Simulation summary

Task: estimate the PET-OMat-S (machine-learned potential) result for Li2HPSe4 (space group P1).
Answer: heat of formation -0.51 eV per atom

Task: estimate the HSE06+D3 result for tetragonal CClN (space group I4mm).
Answer: electron band mass 1.00 mₑ

Q: What does HSE03 give for orthorhombic CN2O3Ti12 (space group Cmm2) (at p = 10 GPa)?
A: The average DOS within approximately ±0.4 eV of the Fermi level is 0.401 states/eV per atom.

Task: estimate the PBEsol result for orthorhombic SSeU (space group Pnma) (+1.5% uniaxial deformation along [100]).
Answer: net magnetic moment μ 0.66 μ_B/atom
In the lab, SSeU (Pnma) shows a net moment of 0.363 μB/atom (at 2 K, by SQUID magnetometry, on a single crystal).